Calculated properties

PdPtS4Cl4 (#2) was studied in r2SCAN+D3(BJ), where its mean Pd–neighbor distance (6 nearest neighbors) equals 2.383 Å.
Within r2SCAN, rhombohedral barium bismuthate (#148) (shear strain of +2.25% between the [1-100] and [0001] directions) (remark: doubtful: the cells may differ in a second way, such as a distortion that only some of them made, so their differences needn't come from the stated change) is found to have a lowest optical-branch frequency at the BZ center (negative for an imaginary mode) of 41.00 cm^-1.
ordered Mg0.25Cd0.75S0.75Te0.25 (#31) was studied in MACE-MPA-0 (machine-learned potential) (remark: without LO-TO splitting), where its highest-frequency Γ mode without LO–TO splitting equals 294 cm^-1.
Within TPSS, NaClF (#139) is found to have a volume of 18.1 Å³/atom.
SrIn4AgPd2 (#71) was studied in optB86b-vdW (remark: doubtful: it includes the strain energy of another functional's geometry), where its E_f equals -0.45 eV per atom.
fcc Ir (Fm-3m) (+1.6% uniaxial strain along [110], other dimensions held) was studied in vdW-DF-cx, where its average DOS within approximately ±0.2 eV of the Fermi level equals 0.956 states/eV per atom, its avg. Fermi velocity vF equals 7.600 10⁵ m/s, its direction-averaged Drude plasma frequency equals 10.44 eV, its ⟨ρλ⟩ (orientational average) equals 3.727 10⁻¹⁶ Ω m², its ΔE vs. the undeformed cell equals 7.637 meV per atom and its uniaxial normal stress (compression negative) equals 10.70 GPa. In the lab, Ir (Fm-3m) shows a product of resistivity and mean free path of 3.8 10⁻¹⁶ Ω m² (film, 295 K, by Fuchs' model, Fuchs-Sondheimer fit of resistivity against thickness).
Within PBEsol, Sr2CaIn3Bi6 (C2/m) is found to have a volumetric mass density of 8.524 g/cm³, a mean NN distance of 3.402 Å, a lattice parameter along the a axis of 11.88 Å, a unit-cell edge length b of 7.045 Å, a c of 8.447 Å and a β (conventional cell) of 91.86 degrees.
Al5N3P2 (R-3m) was studied in PBEsol, where its volume equals 10.9 Å³/atom.
Ti4CP2N (#164) was studied in r2SCAN, where its bulk resistivity at room temperature equals 28.2 μΩ cm.
TiAu5 (#65) (at 15 GPa) was studied in r2SCAN (remark: without LO-TO splitting), where its highest-frequency Γ mode without LO–TO splitting equals 240 cm^-1.
Within r2SCAN-L, ordered Ti3RuZn0.5Cd1.5 (#107) is found to have an average DOS within approximately ±0.4 eV of the Fermi level of 0.853 states/eV per atom.
IrB3 (#187) was studied in MS-B86bl, where its volume equals 8.5 Å³/atom.